Mg3OSi [#127]
functional: DFT-HSE06
volume per atom: 15 Å³ per atom

Cu5Ge [#12]
functional: DFT-r2SCAN
volume per atom: 12 Å³ per atom

Bi2S3 [P-3c1]
functional: rev-vdW-DF2
volume per atom: 27 Å³ per atom
experiment: Bi2S3 (Pnma): volume 25.36 Å³/atom (diffraction)

V2O5 [C2]
functional: r2SCAN+rVV10
volume per atom: 11 Å³ per atom
experiment: V2O5 (Pmmn): volume 12.91 Å³/atom (diffraction)

H3O6ScW [#173]
functional: r2SCAN+rVV10
volume per atom: 12 Å³ per atom

C3Hf2Nb [#164]
functional: DFT-r2SCAN
volume per atom: 12 Å³ per atom

Sc2SeSn2Sr [#59]
functional: r2SCAN+rVV10
volume per atom: 26 Å³ per atom

As2STe2 [#166]
functional: r2SCAN+rVV10
volume per atom: 26 Å³ per atom

Mg3O16Pt4Zn5 [#35]
functional: DFT-r2SCAN
volume per atom: 11 Å³ per atom

BCAO (BaCo2(AsO4)2) [#148]
functional: r2SCAN+U
volume per atom: 13 Å³ per atom
experiment: volume 13.08 Å³/atom (293 K, diffraction)

InNi4Sc [#216]
functional: DFT-r2SCAN
volume per atom: 13 Å³ per atom

Ge2LaRh [#63]
functional: DFT-r2SCAN
volume per atom: 21 Å³ per atom

Al3BeCuNa2Si2 [#44]
functional: DFT-r2SCAN
volume per atom: 18 Å³ per atom

CaO [P63/mmc]
functional: DFT-HSE06
volume per atom: 14 Å³ per atom
experiment: CaO (Fm-3m): volume 13.92 Å³/atom (300 K, diffraction)

CsRh2Sb2 [#139]
functional: r2SCAN+rVV10
volume per atom: 27 Å³ per atom

BaB2O4 [R-3]
functional: DFT-r2SCAN
volume per atom: 14 Å³ per atom
experiment: BaB2O4 (R3c): volume 13.72 Å³/atom (298 K, diffraction)

Gd25Rh53 [#187]
functional: DFT-r2SCAN
volume per atom: 18 Å³ per atom

C2Hf3Hg [#194]
functional: DFT-r2SCAN
volume per atom: 16 Å³ per atom

BaCa4Te5 [C2/m]
functional: r2SCAN+rVV10
volume per atom: 34 Å³ per atom

C4Nb6Te3Y3 [#123], no spin
functional: r2SCAN+rVV10
volume per atom: 19 Å³ per atom

Mn3N [#65]
functional: DFT-r2SCAN
volume per atom: 12 Å³ per atom

BiKTe2 [#227]
functional: DFT-r2SCAN
volume per atom: 37 Å³ per atom

In4NaRh5 [#12]
functional: DFT-PBEsol
volume per atom: 16 Å³ per atom

Al7KMgNb8O48Sr15 [#8]
functional: DFT-r2SCAN
volume per atom: 12 Å³ per atom

IrLiSn2 [#225]
functional: optB86b-vdW
volume per atom: 18 Å³ per atom

rhombohedral antimony
functional: r2SCAN+rVV10
volume per atom: 31 Å³ per atom
experiment: volume 29.96 Å³/atom (4 K, diffraction)

zinc phosphorus trisulfide (Zn2P2S6) [#15]
functional: r2SCAN+rVV10
volume per atom: 22 Å³ per atom

YBi7O12 [P1]
functional: DFT-r2SCAN
volume per atom: 17 Å³ per atom

HfRu3 [#63]
functional: DFT-r2SCAN
volume per atom: 16 Å³ per atom

AuInS4Zn2 [#166]
functional: DFT-r2SCAN
volume per atom: 22 Å³ per atom

Cd2P2SeSr2 [#166]
functional: DFT-r2SCAN
volume per atom: 26 Å³ per atom

AgAu2LiO6Ti2 [#12]
functional: DFT-r2SCAN
volume per atom: 12 Å³ per atom